Relaxed structures from a DFT study of Ca on Sr's site in SrTiO3 (Pm-3m)

They can include metastable forms and reference structures, such as a clean host or a free molecule. Learned potentials proposed many of the starting structures, and made any amorphous part.

A periodic cell (36 O, 12 Sr and 12 Ti atoms), relaxed in DD-RSH-CAM:
60
Lattice="3.9067 7.8133 3.9067 3.9067 3.9067 -7.8133 -3.9067 7.8133 -3.9067" pbc="T T T"
O 1.913 11.716 -9.793
Sr 0.009 7.817 -7.805
O 1.966 9.766 -7.841
Sr 0.011 11.723 -7.806
O 1.89 13.669 -7.839
O 3.876 5.87 -5.919
O 1.913 7.81 -5.889
O -0.033 9.775 -5.921
O 1.933 11.717 -5.882
O 5.821 11.716 -5.885
O 3.873 13.68 -5.918
O 1.912 15.623 -5.886
Ti 1.966 5.863 -5.845
Ti -1.937 9.773 -5.849
Ti 1.969 9.769 -5.841
O 3.875 9.753 -5.844
Ti 1.973 13.676 -5.849
O 3.873 17.564 -5.843
Sr 0.007 3.911 -3.899
O 1.963 5.86 -3.935
Sr -3.9 7.815 -3.9
Sr 0.008 7.816 -3.897
Sr 3.917 7.813 -3.897
O -1.942 9.768 -3.932
O 1.887 9.762 -3.936
O 5.872 9.768 -3.931
Sr 0.01 11.72 -3.897
Sr 3.916 11.72 -3.896
O 1.964 13.673 -3.934
O 5.798 13.666 -3.935
O 1.911 3.902 -1.981
O -0.035 5.867 -2.012
O 1.933 7.809 -1.976
O 3.874 9.774 -2.013
O 1.913 11.715 -1.982
O 5.844 11.716 -1.974
O -0.031 13.682 -2.012
O 1.937 15.621 -1.973
O 3.869 5.846 -1.938
Ti -1.939 5.863 -1.941
Ti 1.971 5.865 -1.937
Ti -1.942 9.768 -1.943
O -0.032 9.753 -1.937
Ti 1.97 9.771 -1.935
Ti 5.875 9.769 -1.941
Ti 1.964 13.678 -1.94
O 3.877 13.658 -1.94
Sr 0.007 3.908 0.007
O 1.889 5.855 -0.025
Sr 0.009 7.815 0.008
Sr 3.918 7.816 0.009
O 1.965 9.765 -0.027
O 5.797 9.76 -0.025
Sr 0.007 11.722 0.006
O 1.89 13.666 -0.028
O 1.936 3.908 1.934
O 1.937 11.711 1.933
Ti 1.967 5.862 1.966
O 3.874 9.75 1.97
Ti 1.97 9.77 1.97

A periodic cell (1 Ca, 36 O, 11 Sr and 12 Ti atoms, charge +2), relaxed in r2SCAN with forces of up to 0.13 eV/Å left:
60
Lattice="3.9067 7.8133 3.9067 3.9067 3.9067 -7.8133 -3.9067 7.8133 -3.9067" pbc="T T T"
O 0.811 12.328 -9.966
O 2.055 15.633 -9.657
O 0.034 9.642 -9.642
O 2.041 9.953 -7.852
O 1.963 13.563 -7.825
Sr -0.058 11.686 -7.729
Ti 1.851 5.822 -5.899
O 3.988 5.805 -5.925
O 2.048 7.775 -5.932
Ti -1.97 9.731 -5.86
O 0.047 9.769 -5.94
Ti 1.956 9.785 -5.892
O 5.834 11.71 -5.877
Ti 1.964 13.676 -5.922
O 3.946 13.748 -5.891
O 1.908 15.609 -5.91
O 2.009 3.905 -5.782
O -0.004 5.807 -5.767
O -1.893 7.818 -5.799
O 3.943 9.72 -5.788
O 2.049 11.708 -5.766
O 0.023 13.587 -5.816
Sr 0.059 7.812 -3.986
Sr 0.06 11.763 -3.975
O 2.02 5.926 -3.906
Sr 3.913 7.823 -3.888
O 1.912 9.723 -3.891
O 5.989 9.84 -3.891
O -1.753 9.892 -3.891
Sr 3.898 11.701 -3.921
O 5.802 13.6 -3.891
O 2.019 13.703 -3.872
Sr 3.861 15.598 -3.899
O -2.069 6.005 -3.821
O 1.849 3.927 -2.002
Ti -1.929 5.694 -1.951
Ti 1.953 5.869 -1.998
O -0.033 6.093 -2.006
Ti 2.04 9.738 -1.972
O 3.932 9.835 -2.019
Ti 5.935 9.788 -1.979
Ti -1.768 9.895 -1.988
Ti 1.905 13.664 -1.979
O 0.007 13.76 -1.996
O -1.79 3.907 -1.909
O 2.108 7.812 -1.88
O 0.017 9.525 -1.869
O 1.86 11.719 -1.898
O 0.024 1.843 -1.796
Sr 0.049 3.867 -0.016
O 1.911 5.796 0.016
Sr 3.953 7.8 -0.047
O 5.793 9.725 0.021
O 2.055 9.787 0.035
Sr 0.035 11.732 0.03
Sr 3.946 11.667 -0.032
Sr 0.079 7.794 0.051
Ti 1.93 5.86 1.915
Ti 1.959 9.696 1.942
Ca 3.819 7.686 3.649

A periodic cell (1 Ca, 36 O, 11 Sr and 12 Ti atoms, charge +1, net moment 1 μB), relaxed in DD-RSH-CAM:
60
Lattice="3.9067 7.8133 3.9067 3.9067 3.9067 -7.8133 -3.9067 7.8133 -3.9067" pbc="T T T"
O 1.788 11.768 -9.849
Ti 1.952 9.752 -9.737
Sr -0.009 7.816 -7.804
O 2.006 9.804 -7.835
Sr 0.004 11.695 -7.758
Sr 3.945 11.705 -7.76
O 1.903 13.641 -7.829
Sr 3.939 15.607 -7.758
O 3.896 5.883 -5.95
O 2.084 3.947 -5.896
O 2.021 7.776 -5.891
O -0.001 9.733 -5.93
O 3.895 13.686 -5.931
O 1.92 15.635 -5.89
O -0.022 5.835 -5.794
Ti 1.83 5.848 -5.822
O 5.792 7.786 -5.848
Ti -1.948 9.747 -5.792
Ti 1.966 9.771 -5.822
O 3.901 9.786 -5.807
Ti 5.85 9.753 -5.817
O 1.951 11.71 -5.837
O -0.007 13.65 -5.823
Ti 5.882 13.641 -5.788
Ti 1.965 13.672 -5.844
O 3.897 17.525 -5.812
O 1.983 5.868 -3.928
Sr 0.003 7.814 -3.881
O 1.89 9.739 -3.926
O -1.861 9.801 -3.923
O 5.944 9.797 -3.928
Sr 0.018 11.727 -3.916
Sr 3.907 11.714 -3.909
O 1.994 13.696 -3.913
O 5.748 13.675 -3.924
Sr -0.004 3.882 -3.836
Sr 3.911 7.826 -3.842
O -1.922 3.927 -1.959
O 1.919 3.908 -1.978
O -0.022 5.935 -2.021
O 3.916 9.84 -2.035
O 1.907 11.725 -1.977
O -0.024 13.675 -2.012
O -0.009 1.927 -1.864
Ti 1.967 5.862 -1.922
O 2.004 7.825 -1.949
O -0.003 9.72 -1.896
Ti -1.831 9.751 -1.918
Ti 2.024 9.766 -1.909
Ti 5.902 9.763 -1.911
Ti 1.903 13.654 -1.932
O 1.916 15.62 -1.929
Sr 0.006 3.929 -0.027
O 1.89 5.842 -0.015
Sr 3.919 7.806 0.035
O 2.024 9.78 -0.018
O 5.793 9.768 -0.028
O 1.84 13.686 -0.018
Ca 0.042 15.466 -0.032
O 1.945 7.813 1.939
